Simulation summary

| Compound | Symmetry | Theory | Calculated band gap E$_{g}$ [eV] | measured |
|---|---|---|---|---|
| C$_{2}$N$_{2}$Ni | C2/m | HSE06 | 3.40 | C2N2Ni (I41/amd): band gap 2.0 eV (powder, diffuse reflectance edge) |
| famatinite (Cu$_{3}$S$_{4}$Sb) | - | HSEsol | 0.77 | band gap 0.9 eV (tetragonal famatinite, ceramic, 300 K, diffuse reflectance) |
| CdCsCuS$_{2}$ | I$\bar{4}$m2 | HSE06 | 2.32 | - |
| Ag$_{2}$Ba$_{2}$BiSb | P$\bar{6}$m2 | HSE06 | 0.35 | - |
| BrClTl$_{2}$ | R$\bar{3}$m | r2SCAN+rVV10 | 2.37 | - |
| BaCuP7 | P21 | HSE06 | 2.00 | - |
| Cs<sub>2</sub>NaScAs<sub>2</sub> | Ibam | PBE | 1.26 | - |
| Br$_{5}$Re$_{3}$Se$_{2}$ | R3 | HSE06 | 2.65 | - |
| KZnCrO3 | R3m | HSE06 | 3.52 | - |
| CsAuF$_{4}$ (cesium tetrafluoroaurate) | I4/mcm | HSE06 | 4.82 | - |
| delafossite-type copper tantalum nitride | - | HSE06 | 1.53 | band gap 1.5 eV (delafossite, powder, diffuse reflectance) |
| O$_{7}$Rb$_{2}$Sn$_{4}$ | P$\bar{3}$ | r2SCAN | 1.96 | - |